Simulation summary

When Sc3SeS2 (Immm) is calculated with AM05, the volume is 18.0 Å³ per atom.

We ran HSE on ordered CaAs₀.₅P₃.₅ (P1) and found that its calculated band gap is 1.02 eV.

We ran GGA-PBEsol on Ti2CuAl8 (P4/mmm) and found that its lowest optical phonon at the zone centre (negative if imaginary) is 125.4 cm⁻¹, its resistivity from phonons at 300 K (in the basal plane) is 26.71 μΩ cm, its resistivity from phonons at 300 K (along c) is 31.27 μΩ cm, its electron-phonon coupling constant λ is 0.424 and its electrons' mean free path at 300 K is 5.218 nm.

When Co2Si (P-62m) is calculated with PET-OMat-S (machine-learned potential), the volume is 11.2 Å³ per atom. In experiments on Co2Si (Pnma), the volume is 10.89 Å³/atom (diffraction).